- La$_2$AgPb [Fm$\bar{3}$m]: HSE06 lowest optical phonon at the zone centre (negative if imaginary) 56.02 cm⁻¹
- pyrochlore Lu2V2O7 [Fd-3m], spins ferromagnetic: r²SCAN+rVV10 density of states within about 0.4 eV of the Fermi level 0.234 states/eV per atom, spin polarisation near the Fermi level 99.98 %, largest spin moment on one atom 1.007 μB [observed: Lu2V2O7 (Fd-3m): ordered moment = 0.97 μB (powder, for V, 5 K, SQUID saturation moment per V)]
- K$_2$HgF$_6$ [Fm$\bar{3}$m]: PET-MAD-S 1.6 (machine-learned potential) longitudinal speed of sound in a polycrystal 2.838 km/s, transverse speed of sound in a polycrystal 1.435 km/s, elastic Debye temperature 189.7 K
- Sr$_2$LuFeO$_6$ [Fm$\bar{3}$m]: MACE-MPA-0 (machine-learned potential) (remark: not the ground state) lowest optical phonon at the zone centre (negative if imaginary) -122.6 cm⁻¹
- LaSn [Pm$\bar{3}$m]: PBEsol calculated band gap 0.00 eV
- Ir$_2$Pb$_5$ [C2/c]: HSE06 density of states within about 0.4 eV of the Fermi level 0.408 states/eV per atom
- C$_{12}$F$_8$N$_4$S$_2$ [C2/m]: LDA calculated band gap 0.40 eV
- CsNiO2 [Cmcm], no spin: PBEsol volume 21.2 Å³ per atom
- BaCu2Si [Pmmn]: MACE-MPA-0 (machine-learned potential) volume 22.0 Å³ per atom
- Sn$_3$GeO$_8$ [Pmmm], -1% biaxial strain in the (010) plane: r²SCAN mean electron mass 0.22 electron masses
- Ti$_4$MnPd$_3$ [P4/mmm]: HSE06 density of states within about 0.2 eV of the Fermi level 0.775 states/eV per atom, shear modulus (Hill average) 39.90 GPa, Young's modulus (Hill average) 111.0 GPa, elastic constant C11 201.7 GPa, elastic constant C12 144.2 GPa, elastic constant C13 155.9 GPa
- Nb$_3$Cr$_2$Mo$_4$ [P$\bar{3}$m1], on the lattice of Nb3W2Mo4: MACE-MPA-0 (machine-learned potential) elastic constant C44 96.14 GPa, Poisson's ratio (Hill average) 0.338, longitudinal speed of sound in a polycrystal 5.467 km/s, transverse speed of sound in a polycrystal 2.703 km/s, elastic Debye temperature 354.5 K